Computed values

Compound	Symmetry	Case	experimental value	Method	Remark	Calculated lowest direct band-gap energy E_dir [eV]
SbInSe2Te	-	sheet	-	PBE+D3	-	0.215
ScNbO4	P21	-	ScNbO4 (monoclinic wolframite-type, P2/c): band gap 4.8 eV (powder, UV-vis diffuse reflectance)	HSE06	-	4.204
rhombohedral KLiO8I2	R-3m, rhombohedral	pressure: 5 GPa	-	LAK	-	2.592
rhombohedral AlGaO3	R3c, rhombohedral	-	AlGaO3 (alloy, R-3c): band gap 6.45 eV (film, XPS energy-loss onset)	GGA-PBE	-	3.736
orthorhombic KNbO3	-	initial structure: Pm	-	HSE06@PBE	-	4.915
tetragonal BaPbTi2O6	I4mm, tetragonal	-	-	HSE06	-	3.506
orthorhombic WMo3Se2Te6	Imm2, orthorhombic	[001]–[100] shear strain: +2.25%	-	r2SCAN+rVV10	doubtful: the k-points may have missed a band edge, or a crossing of bands	0.764
hexagonal PtS2	P63mc, hexagonal	constrained to the SnS2 lattice	-	HSE06@PBE	-	1.837
CuAu-I ordered InGaAs2	-	(001) plane strained biaxially by -0.75%	Ga0.5In0.5As (alloy, F-43m): band gap 0.72 eV (polycrystal, 300 K, direct, n = 5e16 to 2.5e18 cm-3, photoconductivity)	HSE06	-	0.422
InBN2	Pmm2	-	-	HSE06@PBE	-	1.378
tetragonal K2ClBr	P4/mmm, tetragonal	-	-	HSE06+D3(BJ)	-	5.417
monoclinic Mn2P2S3Se3	Cm, monoclinic	(001) plane strained biaxially by -1.5%	-	PBE0	doubtful: the step to a band edge, which was taken from another method's bands, may not hold here	3.064
monoclinic HgZn3Te4	Cm, monoclinic	-	-	HSE06@PBE	-	1.494
monoclinic SnSiO4	C2, monoclinic	uniaxial [100] strain of -2%	-	HSE06@PBE	-	4.663
tetragonal SnTi3O8	P-4, tetragonal	-	-	BLYP	-	3.317
InSe	-	2D slab	-	PBE0@PBE	-	3.149
monoclinic Ge4SSe2Te	Cm, monoclinic	-	-	GGA-PBEsol	-	0.277
BiSbSe3	-	sheet	-	GLLB-SC	-	1.488
rhombohedral Al2PAs	R3m, rhombohedral	(11-20) plane strained biaxially by +1.5%	-	GGA-PBE	-	1.874
monoclinic GaAl2BAs4	Cm, monoclinic	-	-	HSE06@PBE	-	1.257
double perovskite Cs2AgAsBr6	-	-	-	GGA-PBEsol	-	1.785
tetragonal Mg2SSe	P-4m2, tetragonal	+1% [110] uniaxial strain, lateral dimensions fixed	-	vdW-DF2	-	2.655
monoclinic La2ScInO6	P21/c, monoclinic	(001) plane strained biaxially by +2.4%	-	HSEsol	-	5.785
orthorhombic KLaSn2O6	Pmm2, orthorhombic	-	-	r²SCAN	-	2.859